| Crystal | Space group | System | Method | Atomic volume [Å3/atom] | observed |
|---|---|---|---|---|---|
| SnICl | Pnma | - | rev-vdW-DF2 | 31.3 | - |
| CuAuWTe4 | Ama2 | - | r2SCAN | 30.7 | - |
| ZrS3 | P21/m | - | r2SCAN+rVV10 | 20.9 | - |
| ThAl2Ba3O8 | P21 | - | r2SCAN | 15.5 | - |
| La3N2F3 | C2/m | - | r2SCANh | 18.8 | - |
| Cu2In2SnS5 | P1 | - | r2SCAN+rVV10 | 22.0 | - |
| V6SiAs | Pm-3 | - | r2SCAN | 12.9 | - |
| Sn3Zn2O8 | C2/m | - | r2SCAN | 12.3 | - |
| Zn3Be4B12 | Pm-3n | - | r2SCAN | 9.4 | - |
| AlY3Si5 | P-62m | - | PBEsol | 18.9 | - |
| Sc2SiSe | I41/amd | - | r2SCAN+rVV10 | 20.3 | - |
| ZrHfCa2N4 | I-4m2 | - | r2SCAN | 13.0 | - |
| FeK2O4 | Pnma | - | HSE06 | 16.9 | - |
| Al3Zr6BC7 | R3m | - | r2SCAN | 12.8 | - |
| NbTiN2 | P63/mmc | - | PBEsol | 9.9 | - |
| LiPd3H4 | Cccm | - | r2SCAN | 8.5 | - |
| K6Ca4Mn10Sn3Sb7 | P4mm | - | r2SCAN | 27.6 | - |
| VCrO4 | Pmn21 | - | r2SCAN+U | 9.9 | VCrO4 (Cmcm): volume 11.38 Å³/atom (diffraction) |
| Al6Mg5O14 | P-1 | - | r2SCAN | 9.4 | - |
| BiScO3 | R3c | - | r2SCAN | 13.8 | BiScO3 (C2): volume 13.73 Å³/atom (diffraction) |
| PtSnO4 | Pmn21 | - | r2SCAN | 11.4 | - |
| Re2MnCuSi5 | Imm2 | - | r2SCAN | 12.3 | - |
| GaHg2AgS4 | I-42m | - | r2SCAN | 23.7 | - |
| WZnN2 | R3m | - | r2SCAN | 10.6 | - |
| In2SbP | I-42d | - | HSE06 | 30.0 | - |
| BiNaTeSe | R3m | - | HSE06+D3 | 27.5 | - |
| PtNi2Fe | P4/mmm | - | r2SCAN | 12.2 | - |
| InBiS2 | P63/mcm | - | PBEsol | 25.8 | - |
| RhPdAl2 | Fm-3m | - | r2SCAN | 13.7 | - |
| BeErRbCl6 | P1 | non-spin-polarized | r2SCAN+rVV10 | 27.0 | - |
| K3Ni2O4 | Cmcm | - | r2SCAN+U | 15.9 | volume 16.02 Å³/atom (diffraction) |
| GaZnLi | P63/mmc | - | r2SCAN | 15.5 | - |